r2SCAN+D3(BJ) gives Sr4SSe3 (Pmmm) a static k value of 10.3.

MEAM (force field) gives NiFe2Mn (I4/mmm, no. 139) a lowest zone-center optical phonon frequency (negative if imaginary) of 169.8 cm-1.

MS2 predicts that Al3Cu2PdZr3 (P-62m, no. 189) has a formation energy of -0.60 eV per atom.

PBEsol on HSE06 bands with spin–orbit coupling predicts that Al3P2As (P3m1) (+1.5% biaxial strain in the (0001) plane) has an isotropic average of the electron mobility at T = 300 K of 465.4 cm2/V·s, a mean μ_e in the strained plane at 300 K of 499.4 cm2/V·s, a μ_e,⊥(300 K) along the strain-plane normal of 397.3 cm2/V·s, a hole mobility at 300 K averaged over x, y and z of 117.6 cm2/V·s, a mean μ_p within the strained plane at T = 300 K of 144.9 cm2/V·s and a hole mobility perpendicular to the strained plane at 300 K of 63.10 cm2/V·s.

r2SCAN+SOC predicts that Zn4SSe2Te (R3m, no. 160) has a DOS within ~0.2 eV of E_F of 0.164 states/eV per atom.

HSE06 gives ScLi2F5 (Immm, no. 71) (at 6 GPa) a computed VBM–CBM gap of 8.47 eV.

HSE06 gives PdAuSn (F-43m) (remark: doubtful: the cell is unstable against strain in DFT) an elastic stiffness coefficient c11 of 87.70 GPa, an elastic stiffness coefficient c12 of 111.3 GPa and an elastic stiffness coefficient c44 of -23.17 GPa.

r2SCAN gives Tl4GeSb2Te (I-42m, no. 121) a formation energy of 0.07 eV per atom.

HSE06 predicts that Ni2CuSn (I4/mmm) (+2% biaxial strain in the (001) plane, other dimensions held) (remark: doubtful: it relaxed to a cell whose proportions differ from the given one's by over 8%; without LO-TO splitting) has an ω_max(Γ) of 214 cm-1.

SG4 gives GeSi7C2 (R3m, no. 160) (at 4 GPa) a DOS within ~0.2 eV of E_F of 0.166 states/eV per atom.

TASK gives Al3CuP2Te2 (P-4m2, no. 115) an average electron effective mass of 0.40 m_e.

PET-OMat-S (machine-learned potential) gives Al4NAs2P (R3m, no. 160) a cell volume per atom of 19.4 Å³/atom.

r2SCAN gives HfTa3In8 (I4/mmm) a cell volume per atom of 21.8 Å³/atom.

LDA predicts that B2PSb (I-42d, no. 122) has a cell volume per atom of 14.0 Å³/atom.

PBEsol+SOC gives PtAu2 (P-3m1) a lowest zone-center optical phonon frequency (negative if imaginary) of 54.80 cm-1.

PBEsol gives Al2La6NO (Fm-3m, no. 225) a cell volume per atom of 24.9 Å³/atom.

MACE-MPA-0 (machine-learned potential) predicts that Ag3SbS2Te2 (C2) has a cell volume per atom of 29.1 Å³/atom.

PBEsol gives RhSrKF6 (P312, no. 149) an elastic stiffness coefficient c33 of 58.30 GPa, an elastic stiffness coefficient c44 of 30.17 GPa, a ν (Hill average) of 0.344, a speed of sound (longitudinal, polycrystalline) of 4.553 km s⁻¹, a transverse wave speed c_T in a polycrystalline solid of 2.218 km s⁻¹ and a Debye temperature from elastic wave velocities of 292.2 K.

OFR2 gives YLa2Mg (P4mm, no. 99) a DOS within ~0.2 eV of E_F of 1.295 states/eV per atom and a Fermi-surface average of v_F of 2.800 10⁵ m/s.

r2SCAN+SOC gives Ta3HfCN3 (Amm2, no. 38) a DOS within ~0.2 eV of E_F of 0.283 states/eV per atom.

r2SCAN+D3(BJ) predicts that NaAg3HfS4 (P-43m) has a cell volume per atom of 24.6 Å³/atom.

WC gives Au3Cu (Pm-3m) (+1% biaxial strain in the (110) plane) (remark: doubtful: the k-mesh, or the interpolation on it, may be too coarse) a DOS within ~0.2 eV of E_F of 0.327 states/eV per atom and a Fermi-surface average of v_F of 8.331 10⁵ m/s.

WC gives InCu5Te (P4/mmm, no. 123) a DOS within ~0.2 eV of E_F of 0.298 states/eV per atom.

vdW-DF2 gives zircon VScO4 (remark: without LO-TO splitting) an ω_max(Γ) of 871 cm-1. Experimentally, VScO4 (I41/amd) has a highest zone-centre phonon of 914.2 cm⁻¹ (powder, Raman).